Computed values

Q: What does GGA-PBE give for anti-rutile Ti₂N (ε_[100] = +3%, uniaxial)?
A: The atomic volume is 12.5 Å^3/atom.
In experiments on unstrained Ti2N (P42/mnm), the volume is 12.37 Å³/atom (diffraction).

Task: estimate the GGA-PBEsol result for ordered In₀.₆Al₀.₄P (R3m) (ε_[0001] = +0.8%, uniaxial).
Answer: atomic volume 23.4 Å^3/atom

Q: What does GFN1-xTB (tight binding) give for ordered W₀.₇₅Mo₀.₂₅Se₂ (P6̄m2) (external pressure of 2 GPa)?
A: The atomic volume is 18.4 Å^3/atom.

Q: What does PW91 give for SnSi3 (P3m1)?
A: The atomic volume is 24.4 Å^3/atom.

Task: estimate the MACE-MPA-0 (machine-learned potential) result for tiemannite (HgSe).
Answer: atomic volume 31.1 Å^3/atom
When HgSe (F-43m) is measured, the volume is 27.98 Å³/atom (diffraction).

Q: What does PBE+D3(BJ) give for ordered W₀.₂₅Mo₀.₇₅S₁.₇₅Se₀.₂₅ (P3m1) (biaxially strained by +1% in the (0001) plane)?
A: The atomic volume is 17.9 Å^3/atom.

Task: estimate the PBE+D3(BJ) result for Li2TeO3 (C2/c) (-3.6% biaxial strain in the (001) plane).
Answer: atomic volume 12.4 Å^3/atom
In the lab, unstrained Li2TeO3 (C2/m) shows a volume of 27.53 Å³/atom (diffraction).

Q: What does optB86b-vdW give for ZrVC₂ (R3̄m)?
A: The atomic volume is 10.8 Å^3/atom.